| Compound | Space group | experiment | Method | Remark | Result |
|---|---|---|---|---|---|
| Co3GaC (cobalt gallium carbide) | Pm-3m | - | DFT-PBEsol | - | bulk modulus B_0 256 GPa |
| YGa2 intermetallic | P6/mmm | - | DFT (r2SCAN) | - | shear modulus of elasticity 63 GPa; elastic modulus (E) 151 GPa |
| PbTiO3/CaSnO3 on SrTiO3(001) | - | - | a dielectric-dependent hybrid+SOC | this method failed a lab check: barrier for electrons | conduction band lineup (CaSnO3 measured from PbTiO3) 0.916 eV |
| LaYScAlO6 | P4_2 | - | DFT (r2SCAN) | - | total magnetic moment per atom 0.0 μ_B/atom |
| Pnma NaMgF3(010) on C2/c BiO2(100) | - | - | r²SCAN+rVV10 | - | interface separation energy 0.621 J/m2; minimum atom–atom distance between film and substrate 2.22 Å; dipole-induced potential shift at the interface 0.922 eV |
| Pt on amorphous HfSiO4 | - | - | r²SCAN with HSE06 band edges | a learned potential made the glass; doubtful | hole injection barrier 3.46 eV |
| SrS(100) (Fm-3m) on a BaSnO3(100) (Pm-3m) substrate | - | - | r²SCAN+rVV10 with HSE06 band edges | - | valence band lineup (SrS measured from BaSnO3) 1.89 eV; conduction band lineup (SrS measured from BaSnO3) 2.72 eV |
| Sr2Ge(100) (Pnma)/ZnO(10-10) (P6_3mc) | - | - | r²SCAN+rVV10 | - | interface separation energy 1.62 J/m2; minimum atom–atom distance between film and substrate 2.38 Å; dipole-induced potential shift at the interface -1.96 eV |
| Zr3GeO8(101) (I-42m) on an Ag2SiS3(001) (P2_1/c) substrate | - | - | r²SCAN+rVV10 with HSE06 band edges | - | valence band lineup (Zr3GeO8 measured from Ag2SiS3) -1.37 eV; conduction band lineup (Zr3GeO8 measured from Ag2SiS3) 1.84 eV |
| Bi2Al4O9(100) (Pbam) on a CdTe(110) (F-43m) substrate | - | - | r²SCAN+rVV10 with HSE06 band edges | - | valence band lineup (Bi2Al4O9 measured from CdTe) -0.312 eV; conduction band lineup (Bi2Al4O9 measured from CdTe) 2.26 eV |
| CaPtO3(110) (Cmcm) on an Y2O3(110) (Ia-3) substrate | - | - | r²SCAN+rVV10 with HSE06 band edges | - | valence band lineup (CaPtO3 measured from Y2O3) 1.10 eV; conduction band lineup (CaPtO3 measured from Y2O3) -1.47 eV |
| In0.1875Ga0.8125As0.6875Sb0.3125/GaAs0.375Sb0.625 on InP(001) | - | - | HSE06+SOC | - | conduction band lineup (GaAs0.375Sb0.625 measured from In0.1875Ga0.8125As0.6875Sb0.3125) 0.303 eV; valence band lineup (In0.1875Ga0.8125As0.6875Sb0.3125 measured from GaAs0.375Sb0.625) -0.224 eV; computed bandgap of In0.1875Ga0.8125As0.6875Sb0.3125 0.569 eV; computed bandgap of GaAs0.375Sb0.625 0.648 eV |
| BN(110) (F-43m) on an AlPO4(10-10) (P3_121) substrate | - | - | r²SCAN+rVV10 with HSE06 band edges | - | valence band lineup (BN measured from AlPO4) 1.83 eV; conduction band lineup (BN measured from AlPO4) -0.216 eV |
| TbHg(110) (Pm-3m)/GaP(110) (F-43m) | - | - | r²SCAN+rVV10 | this method failed a lab check: work of separation | interface separation energy 2.12 J/m2 |
| Ru(0001) (P6_3/mmc)/PdCoO2(01-15) (R-3m) | - | - | r²SCAN+rVV10 | - | interface separation energy 3.17 J/m2; minimum atom–atom distance between film and substrate 2.14 Å; work function difference (Ru minus PdCoO2) 0.671 eV |
| rock-salt ZnS | Fm-3m | ZnS (F-43m): shear modulus = 31.5 GPa (295 K, Voigt-Reuss-Hill average of measured elastic constants), Young's modulus = 74 GPa (polycrystal, standard CVD) | DFT (r2SCAN) | - | shear modulus of elasticity 54 GPa; elastic modulus (E) 138 GPa |